Q: What does GGA-PBEsol give for intermetallic NbTaWMo (space group Pmmm)?
A: The Poisson's ratio (Hill average) is 0.346, the longitudinal speed of sound in a polycrystal is 5.079 km/s, the transverse speed of sound in a polycrystal is 2.463 km/s and the elastic Debye temperature is 324.4 K.

Task: estimate the HSE06 result for Mo2RuRh3Si2 (space group I4mm) (-2.4% uniaxial strain along [110]).
Answer: density of states within about 0.2 eV of the Fermi level 0.292 states/eV per atom

Task: estimate the optB88-vdW result for Hf3S2SeTe3 (space group R3).
Answer: density of states within about 0.2 eV of the Fermi level 0.131 states/eV per atom

Task: estimate the GGA-PBEsol result for intermetallic CrPt5 (space group P-62m) (remark: not the ground state).
Answer: lowest optical phonon at the zone centre (negative if imaginary) 68.68 cm⁻¹

Q: What does MS1 give for MoAuZn (space group P4mm)?
A: The computed band gap is 0.0 eV.

Q: What does LDA give for ordered PbS0.25Te0.75 (space group R-3m)?
A: The formation energy is -0.4 eV per atom.

Task: estimate the HSE06 result for ordered In0.75Al0.25P (space group R3m) (in the In3AlAs4 lattice).
Answer: computed smallest direct gap 1.171 eV
When In0.75Al0.25P (alloy, P63mc) is measured, the band gap is 2.05 eV (nanostructure, 300 K, cathodoluminescence).

Q: What does r2SCAN+D3(BJ)+SOC give for the cesium zirconium chloride Cs2ZrCl6 (space group P-3m1) (remark: doubtful)?
A: The hole mass (harmonic mean over directions) is 2.611 m_e.

Q: What does rSCAN give for intermetallic LaPt (space group P63/mmc)?
A: The density of states within about 0.2 eV of the Fermi level is 0.539 states/eV per atom and the mean Fermi velocity is 5.512 10⁵ m/s.

Task: estimate the r²SCAN result for the copper molybdenum arsenide Cu3MoAs2 (space group P-4m2) (remark: without LO-TO splitting).
Answer: highest zone-center phonon 261 cm⁻¹

Task: estimate the SevenNet-l3i5 (machine-learned potential) result for IrGaO4 (space group I41md).
Answer: bulk modulus 213 GPa

Q: What does r2SCAN+D3(BJ) give for DyHBr2 (space group P63/mmc)?
A: The volume is 22 Å³ per atom.

Task: estimate the HSE03 result for intermetallic CaCu4In (space group F-43m) (uniaxial strain ∥ [001]: +1.5%).
Answer: lowest optical phonon at the zone centre (negative if imaginary) 95.32 cm⁻¹

Q: What does SevenNet-0 (machine-learned potential) give for Gd2YAg2Al (space group I4mm)?
A: The formation energy is -0.4 eV per atom.

Task: estimate the optB88-vdW result for the yttrium scandium indium nitride YSc2In2N5 (space group Cm).
Answer: electron effective mass 0.47 electron masses

Q: What does HSE06 give for Rb3SO4F (space group P-43m)?
A: The density is 3.390 g/cm³, the mean distance to the nearest neighbour is 2.078 Å, the lattice constant a is 5.667 Å and the mean distance from the Rb site to its 6 nearest neighbours is 2.898 Å.

Q: What does GGA-PBEsol give for D022 TaPd3 (uniaxial strain ∥ [100]: +3.6%)?
A: The volume is 15 Å³ per atom.
When unstrained TaPd3 (I4/mmm) is measured, the volume is 15.01 Å³/atom (diffraction).

Task: estimate the HSE06 result for Ga3PAsSb (space group C2221) (in the Al3PAsSb lattice).
Answer: computed band gap 1.3 eV

Task: estimate the r2SCAN+D3(BJ)+SOC result for intermetallic Ca2ScAg3 (space group P4/mmm).
Answer: volume 22 Å³ per atom

Q: What does GW (G0W0@r2SCAN) give for HfSSe (space group P3m1) (at 2 GPa)?
A: The computed band gap is 1.1 eV.

Task: estimate the r²SCAN result for intermetallic In3Bi2 (space group P-3m1).
Answer: density 7.702 g/cm³, mean distance to the nearest neighbour 3.147 Å, lattice constant a 5.019 Å, lattice constant c 7.534 Å and mean distance from the Bi site to its 7 nearest neighbours 3.206 Å

Q: What does GGA-PBEsol give for pyrite-type ZnO2 ((001)-plane biaxial strain: +2%)?
A: The energy relative to the unstrained cell is 5.588 meV/atom and the mean in-plane stress, positive in tension is 4.428 GPa.

Task: estimate the MACE-MPA-0 (machine-learned potential) result for intermetallic MoCu6Zn (space group P4/mmm) (remark: without LO-TO splitting).
Answer: highest zone-center phonon 220 cm⁻¹

Task: estimate the optB88-vdW result for Sr2LaSbO6 (space group C2/m).
Answer: electron effective mass 0.58 electron masses

Task: estimate the LAK result for rocksalt SnAs (space group Fm-3m).
Answer: computed band gap 0.0 eV

Task: estimate the LAK result for Ru3CN2 (space group Amm2) (in the Ta3CN2 lattice).
Answer: density of states within about 0.2 eV of the Fermi level 0.651 states/eV per atom

Task: estimate the HSE06 result for the lanthanum nickel indium boride LaNi2In2B (space group P4/mmm) (remark: without LO-TO splitting).
Answer: highest zone-center phonon 383 cm⁻¹

Task: estimate the r2SCAN-L result for intermetallic Nb3Ni2 (space group I4/mmm).
Answer: formation energy -0.1 eV per atom

Task: estimate the r²SCAN result for intermetallic IrPt3 (space group I4/mmm).
Answer: lattice constant a 3.927 Å, lattice constant c 7.782 Å, density 21.51 g/cm³ and mean distance to the nearest neighbour 2.764 Å

Q: What does MACE-MPA-0 (machine-learned potential) give for Al4SiGe3O14 (space group R-3m)?
A: The elastic constant C44 is 130.4 GPa, the Poisson's ratio (Hill average) is 0.367, the longitudinal speed of sound in a polycrystal is 8.090 km/s, the transverse speed of sound in a polycrystal is 3.711 km/s and the elastic Debye temperature is 593.8 K.

Q: What does r²SCAN give for InGa3As3N (space group Pm) (remark: without LO-TO splitting)?
A: The highest zone-center phonon is 562 cm⁻¹.

Task: estimate the r²SCAN result for GaPOS3 (space group P1).
Answer: longest distance from S to its first shell of neighbours 2.286 Å